Task: estimate the LDA result for C15 Ir$_{2}$Sc.
Answer: unit-cell edge length a 7.275 Å
When it is measured, a = 7.346 Å (C15 Cu2Mg type).

Task: estimate the r²SCAN+rVV10 result for FeSiO$_{3}$ orthopyroxene.
Answer: unit-cell edge length a 5.204 Å, unit-cell edge length b 18.500 Å and lattice constant c 8.947 Å
As measured, FeSiO3 (Pbca) has a = 5.237, b = 18.418, c = 9.078 Å (297 K, diffraction, on the paper's own axes).

Q: What does HSE06+D3 give for alpha-Cd$_{3}$As$_{2}$ (I4$_{1}$/acd)?
A: The unit-cell edge length a is 12.628 Å and the lattice constant c is 24.781 Å.
In the lab, Cd3As2 (I41/acd) shows a = 12.67, c = 25.48 Å (α, body-centered tetragonal, single crystal, X-ray Weissenberg photographs).

Q: What does r2SCAN give for Zn3P2S8 (P-4n2)?
A: The unit-cell edge length a is 7.833 Å and the lattice constant c is 9.096 Å.
As measured, it has a = 7.823, c = 9.053 Å (diffraction).

Q: What does BEEF-vdW give for thiospinel Cr$_{2}$FeS$_{4}$?
A: The unit-cell edge length a is 10.001 Å.
Experimentally, it has a = 9.97 Å (spinel).

Task: estimate the r2SCAN result for NaCl-type YSb.
Answer: unit-cell edge length a 6.210 Å
Measurements on YSb (Fm-3m) find a = 6.163 Å (rock salt, powder XRD refinement).

Task: estimate the HSEsol result for Ca4LaO(BO3)3 (Cm).
Answer: unit-cell edge length a 8.089 Å, unit-cell edge length b 15.910 Å, lattice constant c 3.601 Å and angle between the a and c axes 101.43 degrees
Measurements on Ca4LaO(BO3)3 (Cm) find a = 8.168, b = 16.081, c = 3.63 Å (X-ray diffraction, on the paper's own axes).

Q: What does HSE06+D3 give for Aurivillius-phase Nb$_{2}$Bi$_{2}$SrO$_{9}$ (Cmc2$_{1}$)?
A: The unit-cell edge length a is 24.571 Å, the unit-cell edge length b is 5.500 Å and the lattice constant c is 5.504 Å.
Experimentally, it has a = 25, b = 5.506, c = 5.506 Å (diffraction, on the paper's own axes).

Task: estimate the PBEsol result for rutile MgF2 (P42/mnm).
Answer: unit-cell edge length a 4.641 Å
In the lab, it shows a = 4.621 Å (tetragonal).

Task: estimate the optB86b-vdW result for ZrB$_{12}$ (Fm$\bar{3}$m).
Answer: unit-cell edge length a 7.401 Å
In experiments on it, a = 7.408 Å (cubic).

Task: estimate the revTPSS result for BiCdO2Cl (P21/m).
Answer: unit-cell edge length a 6.085 Å, unit-cell edge length b 4.181 Å, lattice constant c 7.606 Å and angle between the a and c axes 100.51 degrees
As measured, it has a = 7.588, b = 4.14, c = 6.059 Å (293 K, powder X-ray diffraction, on the paper's own axes).

Q: What does r²SCAN+D4 give for Ba$_{6}$SbB$_{3}$S$_{12}$ (P2$_{1}$/c)?
A: The unit-cell edge length a is 12.926 Å, the unit-cell edge length b is 21.152 Å, the lattice constant c is 8.434 Å and the angle between the a and c axes is 101.72 degrees.

Q: What does vdW-DF3-opt2 give for ZrS$_{3}$ (P2$_{1}$/m)?
A: The unit-cell edge length a is 5.120 Å, the unit-cell edge length b is 3.620 Å, the lattice constant c is 8.948 Å and the angle between the a and c axes is 97.14 degrees.
In experiments on ZrS3 (P21/m), a = 5.134, b = 3.636, c = 9.003 Å (powder XRD, on the paper's own axes).

Task: estimate the LAK result for YbB$_{6}$ (Pm$\bar{3}$m).
Answer: unit-cell edge length a 4.129 Å
In experiments on it, a = 4.14 Å (cubic).

Task: estimate the BEEF-vdW result for C15 NbCr2 (Fd-3m).
Answer: unit-cell edge length a 6.957 Å
As measured, it has a = 6.99 Å (MgCu2 type).

Task: estimate the PBE result for zabuyelite (Li2CO3) (C2/c).
Answer: unit-cell edge length a 8.363 Å, unit-cell edge length b 5.011 Å, lattice constant c 6.348 Å and angle between the a and c axes 114.01 degrees
As measured, it has a = 8.361, b = 4.977, c = 6.196 Å (298 K, neutron powder diffraction, on the paper's own axes).

Task: estimate the BEEF-vdW result for TaCl$_{3}$ (C2/m).
Answer: unit-cell edge length a 6.305 Å, unit-cell edge length b 9.988 Å, lattice constant c 6.688 Å and angle between the a and c axes 106.41 degrees

Q: What does OFR2 give for Cr2AlC MAX phase (P63/mmc)?
A: The unit-cell edge length a is 2.837 Å and the lattice constant c is 12.716 Å.
Measurements on Cr2AlC (P63/mmc) find a = 2.863, c = 12.83 Å (powder XRD).

Q: What does r²SCAN0 give for 2H graphite (C)?
A: The unit-cell edge length a is 2.443 Å and the lattice constant c is 7.118 Å.
Measurements on C (P63/mmc) find a = 2.464, c = 6.711 Å (hexagonal graphite, neutron diffraction).

Q: What does revPBE+D3 give for C15 Fe$_{2}$Y (Fd$\bar{3}$m)?
A: The unit-cell edge length a is 7.160 Å.
In the lab, Fe2Y (Fd-3m) shows a = 7.356 Å (MgCu2 type).

Q: What does RPBE give for LuSi (Cmcm)?
A: The unit-cell edge length a is 4.188 Å, the unit-cell edge length b is 10.363 Å and the lattice constant c is 3.787 Å.
Measurements on LuSi (Cmcm) find a = 4.15, c = 3.75 Å (on the paper's own axes).

Q: What does HSEsol give for kotoite (Mg$_{3}$B$_{2}$O$_{6}$)?
A: The unit-cell edge length a is 4.470 Å, the unit-cell edge length b is 5.346 Å and the lattice constant c is 8.364 Å.
When it is measured, a = 4.497, b = 5.398, c = 8.416 Å (diffraction, on the paper's own axes).

Task: estimate the PBE result for B20 MnSi.
Answer: unit-cell edge length a 4.519 Å
Experimentally, it has a = 4.557 Å (cubic).

Q: What does BLYP give for L12 Rh$_{3}$Zr (Pm$\bar{3}$m)?
A: The unit-cell edge length a is 4.020 Å.
Experiment gives Rh3Zr (Pm-3m) a = 3.927 Å (diffraction).

Q: What does vdW-DF3-opt2 give for 3R-InCuO$_{2}$?
A: The unit-cell edge length a is 3.323 Å and the lattice constant c is 17.415 Å.
In the lab, it shows a = 3.292, c = 17.388 Å (diffraction).

Task: estimate the RPBE result for Na$_{2}$SO$_{3}$ (P$\bar{3}$).
Answer: unit-cell edge length a 5.634 Å and lattice constant c 6.459 Å
When it is measured, a = 5.451, c = 6.152 Å (hexagonal).

Task: estimate the revPBE result for C15 Rh$_{2}$Ho.
Answer: unit-cell edge length a 7.562 Å
Experiment gives Rh2Ho (Fd-3m) a = 7.426 Å (C15 Cu2Mg type).

Task: estimate the HSEsol result for Pr$_{2}$Te$_{4}$O$_{11}$ (C2/c).
Answer: unit-cell edge length a 12.569 Å, unit-cell edge length b 5.231 Å, lattice constant c 16.273 Å and angle between the a and c axes 105.41 degrees

Task: estimate the PBEsol result for seligmannite (CuPbAsS$_{3}$).
Answer: unit-cell edge length a 7.582 Å, unit-cell edge length b 7.967 Å and lattice constant c 8.699 Å
When it is measured, a = 7.634 Å (X-ray back-reflection, on the paper's own axes).

Q: What does r²SCANh give for Fe$_{2}$SrAs$_{2}$ (I4/mmm)?
A: The unit-cell edge length a is 3.983 Å and the lattice constant c is 12.918 Å.
When Fe2SrAs2 (I4/mmm) is measured, a = 3.929, c = 12.317 Å (ThCr2Si2 type, single crystal, 250 K, single-crystal x-ray diffraction).

Task: estimate the r²SCANh result for SnCsI$_{3}$ (Pnma) (remark: it relaxed far from the starting structure).
Answer: unit-cell edge length a 8.854 Å, unit-cell edge length b 12.414 Å and lattice constant c 8.573 Å
Experimentally, it has a = 10.35, b = 4.763, c = 17.684 Å (300 K, X-ray diffraction, on the paper's own axes).

Task: estimate the rVV10 result for CdTl$_{4}$I$_{6}$ (P4/mnc).
Answer: unit-cell edge length a 9.263 Å and lattice constant c 9.715 Å
Experimentally, CdTl4I6 (P4/mnc) has a = 9.229, c = 9.605 Å (293 K, diffraction).